Computed values

With HSE06 hybrid DFT, we obtain for a (10-10)-oriented surface of hexagonal Ti<sub>6</sub>BP<sub>2</sub> in P-62m (thickness t = 5.6 Å) a work function of 3.88 eV.

With r2SCAN meta-GGA, we obtain for Bi3Te4 in Cmmm (remark: doubtful: the k-mesh, or the interpolation on it, may be too coarse) a unit-cell parameter a of 9.189 angstrom and a unit cell dimension c of 4.448 angstrom.

Calculations on V<sub>Pd</sub> (q = 0) (site 3 of 3) in orthorhombic AgAu<sub>2</sub>Pd<sub>5</sub> in Pbam (32-atom cell, μ<sub>i</sub> = μ<sub>i</sub>(pure element)) with PET-OMAD-S (machine-learned potential) yield a defect formation enthalpy ΔH<sub>f</sub> of 1.28 eV.

With r2SCAN meta-GGA, we obtain for O<sub>N</sub> in cubic CdCo<sub>3</sub>N in Pm-3m (site fraction 1/7) (remark: doubtful: the cells may differ in a second way, such as a distortion that only some of them made, so their differences needn't come from the stated change) a net magnetic moment of the simulation cell (spin only) of 27.93 μ_B and a maximum site-projected spin moment of 1.369 μ_B.

With mBEEF, we obtain for Pb<sub>Al</sub> in monoclinic AlFr<sub>2</sub>Sb<sub>2</sub> in C2/c (site fraction 1/6) (remark: doubtful: it includes the strain energy of another functional's geometry) a substitution energy of 0.17 eV.

Calculations on cubic ZrMgF<sub>6</sub> with evGW@r2SCAN yield a calculated max. energy gap near E<sub>F</sub> of 13.54 eV and a calculated energy gap between occupied and unoccupied states of 13.54 eV.

Calculations on tetragonal CmCdO<sub>2</sub> in P4/mmm with WC (remark: doubtful) yield a calculated bandgap of 0.00 eV.

Calculations on tetragonal Co<sub>7</sub>Mn in P4/mmm with DFT (PBEsol) yield a unit-cell parameter a of 3.459 angstrom and a unit cell dimension c of 6.912 angstrom.

With r2SCAN meta-GGA, we obtain for a (11-20)-oriented surface of rhombohedral HfZnN<sub>2</sub> in R-3m (thickness t = 5.0 Å) a calculated bandgap of 1.43 eV.

Calculations on Sb<sub>Si</sub> (site 3 of 3) in monoclinic Ge<sub>3</sub>Si<sub>3</sub>C<sub>4</sub> in C2 (site fraction 1/15) with DFT (PBEsol) yield a N(E) within ~0.4 eV of E<sub>F</sub> of 0.133 states/eV per atom.

Calculations on Sr3NbAl2O9 in P-3m1 with MACE-MPA-0 (machine-learned potential) yield a stiffness matrix element C44 of 82.20 GPa and a Poisson's ratio (Hill) of 0.269.

Calculations on LaYbH2O4 in Pm with DFT (PBEsol) (remark: doubtful) yield a directional harmonic mean hole mass ⟨1/m<sub>h</sub>*⟩⁻¹ of 2.067 m_0.

With HSE06 hybrid DFT, we obtain for monoclinic Ga<sub>7</sub>P<sub>4</sub>As<sub>3</sub> in Cm a calculated max. energy gap near E<sub>F</sub> of 2.005 eV and a calculated energy gap between occupied and unoccupied states of 2.005 eV.

Calculations on K<sub>Eu</sub> in hexagonal Ag<sub>5</sub>Eu in P6/mmm (site fraction 1/6) with r2SCAN meta-GGA yield a substitution energy of 1.11 eV.

With r2SCAN meta-GGA, we obtain for Rb8SeSTe2 in P2/m a CBM effective mass of 0.33 m_0.

With DFT (PBEsol), we obtain for Cu<sub>Mg</sub> in antiperovskite Co<sub>3</sub>MgC (with 7.14% copper) a N(E) within ~0.4 eV of E<sub>F</sub> of 0.955 states/eV per atom, an electron spin polarization in an energy window around E<sub>F</sub> of -29.35 %, a net magnetic moment of the simulation cell (spin only) of 15.02 μ_B and a maximum site-projected spin moment of 0.467 μ_B.

Calculations on v<sub>Al</sub> (q = 0) (next to 6 Al and 6 Hf) in trigonal Al<sub>2</sub>VHf<sub>3</sub>C<sub>2</sub> in P3m1 (supercell of 32 atoms) with MS0 (remark: doubtful) yield a net magnetic moment of the simulation cell (spin only) of 2.959 μ_B.

Calculations on Te<sub>Cl</sub> in tetragonal MnMgCs<sub>2</sub>Cl<sub>6</sub> in I4/mmm (site fraction 1/18) with mBEEF (remark: doubtful: the run may have ended in a false, metastable or unconverged electronic or spin state) yield a net magnetic moment of the simulation cell (spin only) of 16 μ_B.

Calculations on a (010)-cut slab of Ni<sub>5</sub>Mg (thickness ≈ 11 Å, Au substituted for the outermost Ni) with DFT (PBEsol) yield a N(E) within ~0.2 eV of E<sub>F</sub> of 0.945 states/eV per atom, an electron spin polarization in an energy window around E<sub>F</sub> of -53.94 % and a maximum site-projected spin moment of 0.469 μ_B.

Calculations on Ru<sub>Ge</sub> (6-fold site) in tetragonal Ge<sub>3</sub>N<sub>4</sub> in I4<sub>1</sub>/amd (site fraction 1/12) with DFT-LDA yield a net magnetic moment of the simulation cell (spin only) of 1.999 μ_B and a maximum site-projected spin moment of 1.294 μ_B.

Calculations on a neutral W-on-Mg antisite in Mg2WRh3 in P4/mmm (24-atom cell) with HISS yield a N(E) within ~0.4 eV of E<sub>F</sub> of 0.381 states/eV per atom.

With DFT (PBEsol), we obtain for wurtzite HgTe in P63mc a stiffness matrix element C44 of 11.43 GPa, a Poisson's ratio (Hill) of 0.352, a longitudinal acoustic velocity (polycrystalline average) of 2.754 km/s, a transverse elastic wave velocity in the polycrystal of 1.317 km/s and an elastic Debye temperature θ<sub>D</sub> of 135.2 K. As measured, HgTe (F-43m) has a Poisson's ratio of 0.344 (isotropic average of measured elastic constants) and a longitudinal speed of sound of 2.76 km/s (298 K). As measured, HgTe (zincblende, F-43m) has a Debye temperature of 143 K (T → 0 limit, from elastic constants, ultrasonic pulse superposition).

With HSE12s, we obtain for a (100)-oriented surface of monoclinic WZrBaN<sub>4</sub> in P2<sub>1</sub>/m (thickness t = 10.9 Å) a CBM depth below vacuum of 3.00 eV.

With HISS, we obtain for a (100)-oriented surface of orthorhombic HfGeSi<sub>2</sub>O<sub>8</sub> in Cmm2 (thickness t = 9.2 Å) a calculated lowest direct band-gap energy E<sub>dir</sub> of 3.830 eV.